Computed values

BiMgK (#129) (under 2 GPa) was studied in DFT-PBEsol, where its lowest ω<sub>opt</sub>(Γ) (< 0 if imaginary) equals 56.32 1/cm, its mean phonon thermal conductivity κ<sub>ph</sub> at a temperature of 300 K equals 4.014 W m-1 K-1, its κ<sub>L</sub> perpendicular to c at 300 K equals 5.090 W m-1 K-1, its c-axis component of the lattice thermal conductivity tensor at 300 K equals 1.861 W m-1 K-1 and its direction-averaged lattice contribution to the thermal conductivity at 300 K with every element isotopically pure equals 4.084 W m-1 K-1. As measured, BiMgK (P4/nmm) at ambient pressure has a thermal conductivity of 0.929 W/(m K) (single crystal, along c, 300 K, steady-state heater and sink) and a thermal conductivity of 3.4 W/(m K) (single crystal, in the basal plane, 300 K, steady-state heater and sink).
EuSb2O4I (P4/mmm) was studied in DFT-PBEsol, where its lowest ω<sub>opt</sub>(Γ) (< 0 if imaginary) equals 60.94 1/cm.
Within PET-OMAD-S (machine-learned potential), NbW<sub>2</sub> (#63) ((100) biaxial strain, ε = -1.2%) is found to have a lowest ω<sub>opt</sub>(Γ) (< 0 if imaginary) of 122.4 1/cm.
Within DFT (LDA), delafossite InAgO<sub>2</sub> (#166) (+2.4% strain along the [1-100] axis, no transverse cell relaxation) is found to have a lowest ω<sub>opt</sub>(Γ) (< 0 if imaginary) of 79.69 1/cm.
Within SevenNet-l3i5 (machine-learned potential), CuRhTe<sub>4</sub> (#10) (uniaxial [100] strain of -0.8%) is found to have a lowest ω<sub>opt</sub>(Γ) (< 0 if imaginary) of 35.61 1/cm.
Pt<sub>8</sub>Co (#139) ((001) biaxial strain, ε = +0.75%) was studied in DFT-PBEsol, where its lowest ω<sub>opt</sub>(Γ) (< 0 if imaginary) equals 92.58 1/cm.
B3 BeSe ((111) biaxial strain, ε = +2.4%) was studied in DFT-r2SCAN, where its lowest ω<sub>opt</sub>(Γ) (< 0 if imaginary) equals 456.6 1/cm.
ZnAgAsO<sub>4</sub> (#82) was studied in DFT-PBEsol, where its lowest ω<sub>opt</sub>(Γ) (< 0 if imaginary) equals 45.00 1/cm, its mean electronic dielectric constant ε<sub>∞</sub> equals 3.949, its long-wavelength index of refraction (isotropic average) equals 1.987 and its birefringence Δn (n<sub>e</sub> − n<sub>o</sub>) equals -0.096.
Within DFT-r2SCAN, Zn<sub>3</sub>CdO<sub>4</sub> (#115) (uniaxial [001] strain of +1%) is found to have a lowest ω<sub>opt</sub>(Γ) (< 0 if imaginary) of 63.58 1/cm.
NiW<sub>2</sub> (#65) was studied in DFT-HSE06, where its lowest ω<sub>opt</sub>(Γ) (< 0 if imaginary) equals 104.4 1/cm.
Within DFT-PBEsol, Sc<sub>2</sub>Ba<sub>2</sub>O<sub>5</sub> (#123) is found to have a lowest ω<sub>opt</sub>(Γ) (< 0 if imaginary) of 68.13 1/cm.
Within DFT-PBEsol, InAg<sub>2</sub>Zr (#216) is found to have a lowest ω<sub>opt</sub>(Γ) (< 0 if imaginary) of 111.7 1/cm, a λ of 0.454 and an electron mean free path λ (300 K) of 5.388 nm.
Within DFT-r2SCAN, MgBaBO<sub>3</sub>F (#174) is found to have a lowest ω<sub>opt</sub>(Γ) (< 0 if imaginary) of 134.7 1/cm, a mean electronic dielectric constant ε<sub>∞</sub> of 2.706, a long-wavelength index of refraction (isotropic average) of 1.645 and a birefringence Δn (n<sub>e</sub> − n<sub>o</sub>) of -0.025.
Within DFT-HSE06, SnIn<sub>2</sub>MgN<sub>4</sub> (#121) is found to have a lowest ω<sub>opt</sub>(Γ) (< 0 if imaginary) of 141.2 1/cm.
Within DFT-PBEsol, AgGePSe (#160) is found to have a lowest ω<sub>opt</sub>(Γ) (< 0 if imaginary) of 31.42 1/cm.
Pt3Cd (Pm-3m) (+1.6% biaxial strain in the (001) plane) was studied in DFT-r2SCAN, where its lowest ω<sub>opt</sub>(Γ) (< 0 if imaginary) equals 99.05 1/cm.
Within PET-OMat-S (machine-learned potential), PdCoMn<sub>4</sub>Ti<sub>6</sub> (#139) is found to have a lowest ω<sub>opt</sub>(Γ) (< 0 if imaginary) of 90.45 1/cm.
Within GFN1-xTB (tight binding), anti-CdI2-type Ti2O (P-3m1) (+4.5% shear strain between [11-20] and [1-100]) is found to have a lowest ω<sub>opt</sub>(Γ) (< 0 if imaginary) of 154.7 1/cm.
Within MACE-MPA-0 (machine-learned potential), BiCu<sub>2</sub>LaO<sub>2</sub>Se<sub>2</sub> (#99) is found to have a lowest ω<sub>opt</sub>(Γ) (< 0 if imaginary) of 27.40 1/cm.
PtPd<sub>2</sub>Mn (#123) was studied in DFT-r2SCAN, where its lowest ω<sub>opt</sub>(Γ) (< 0 if imaginary) equals 127.7 1/cm.
Within DFT-PBEsol, PbFe<sub>2</sub>Ba<sub>3</sub>O<sub>9</sub> (#164) (remark: not the ground state) is found to have a lowest ω<sub>opt</sub>(Γ) (< 0 if imaginary) of -200.8 1/cm.
Na2WO2F4 (C2/m) was studied in DFT-HSE06, where its lowest ω<sub>opt</sub>(Γ) (< 0 if imaginary) equals -112.9 1/cm.
Within PET-OMAD-S (machine-learned potential), Ga<sub>3</sub>AlPBi<sub>3</sub> (#25) (fixed Ga<sub>3</sub>AlPSb<sub>3</sub> cell) is found to have a lowest ω<sub>opt</sub>(Γ) (< 0 if imaginary) of 15.41 1/cm.
GeSi<sub>4</sub>C<sub>4</sub>Sn (#82) (uniaxial [001] strain of +1.5%) was studied in DFT-r2SCAN, where its lowest ω<sub>opt</sub>(Γ) (< 0 if imaginary) equals 177.7 1/cm, its mean phonon thermal conductivity κ<sub>ph</sub> at a temperature of 300 K equals 74.55 W m-1 K-1, its κ<sub>L</sub> perpendicular to c at 300 K equals 74.77 W m-1 K-1, its c-axis component of the lattice thermal conductivity tensor at 300 K equals 74.13 W m-1 K-1 and its direction-averaged lattice contribution to the thermal conductivity at 300 K with every element isotopically pure equals 83.27 W m-1 K-1.